At the AM05 level, BaCaSSe₃Sr₂ [Pm] shows a hole mass (harmonic mean over directions) of 0.441 m_e and an energy of mixing from BaSr2CaSe4 and BaSr2CaS4 in the P2/m structure of 10.46 meV/atom.
According to PET-OMAD-S (machine-learned potential), Si7C [I-42m] has an elastic constant C44 of 81.06 GPa, a Poisson's ratio (Hill average) of 0.247, a Vickers hardness (empirical estimate) of 10.07 GPa, a longitudinal speed of sound in a polycrystal of 8.835 km/s, a transverse speed of sound in a polycrystal of 5.122 km/s and an elastic Debye temperature of 657.7 K.
At the PET-MAD-S 1.6+D3(BJ) (machine-learned potential) level, Ga₂SSeTe₂Zn [P1] shows a shear modulus (Hill average) of 25.62 GPa, a Young's modulus (Hill average) of 63.63 GPa, a highest zone-centre vibration of the computed cell of 317.8 cm⁻¹, an energy of mixing from ZnGa2S2Te2 and ZnGa2Se2Te2 in the P1 structure of 1.259 meV/atom, a Poisson's ratio (Hill average) of 0.242 and a longitudinal speed of sound in a polycrystal of 3.800 km/s.
According to hybrid DFT (HSE06), N₆Nb₅Ta [P-62m] has a formation energy of -1.3 eV per atom.
According to DFT (PBEsol), BiKLaRbSe₄ [P2/m] has a static dielectric constant of 24.
At the hybrid DFT (HSE06) level, rubidium tellurite (Rb₂TeO₃) [P321] ((0001)-plane biaxial strain: -1.5%) shows a strain normal to the (0001) plane of 1.010 %.
At the DFT (PBEsol) level, AgCuGaSc [F-43m] shows a formation energy of -0.3 eV per atom.
According to DFT-LDA, As₂O₂Pt [R-3m] (at a pressure of 3 GPa) (remark: without LO-TO splitting) has a highest zone-center phonon of 592 cm⁻¹.
According to DFT (r2SCAN), Al₆AsP₂Sb₃ [P3m1] has a lattice constant a of 4.129 Å, a lattice constant c of 20.48 Å, a density of 3.647 g/cm³, a mean distance to the nearest neighbour of 2.488 Å, a shortest distance from As to its first shell of neighbours of 2.471 Å and a longest distance from As to its first shell of neighbours of 2.505 Å.
According to hybrid DFT (HSE06), BaK₂O₇Ta₂ [I4/mmm] (at a pressure of 16 GPa) has a change in volume of -10.45 %.
At the r2SCAN+rVV10 level, In2Ga2Te3Se3 [Cm] shows a theoretical band gap of 0.7 eV.
At the SG4 level, BrFTl₂ [R-3m] shows a volume of 27 Å³ per atom.
At the mTASK level, InGeTe3 [P-31m] shows a theoretical band gap of 0.9 eV.
According to RS-DDH, powellite (calcium molybdenum oxide) ((001)-plane biaxial strain: +2%) has a theoretical band gap of 5.8 eV. Measurements on unstrained CaMoO4 (I41/a) find a band gap of 4.76 eV (single crystal, optical absorption edge).
At the PET-MAD-S 1.6 (machine-learned potential) level, AsGa₃N₂ [P3m1] ((10-10)-plane biaxial strain: +2%) shows a lowest optical phonon at the zone centre (negative if imaginary) of 41.80 cm⁻¹.
At the vdW-DF-cx level, AlPtSi [F-43m] shows a volume of 16 Å³ per atom.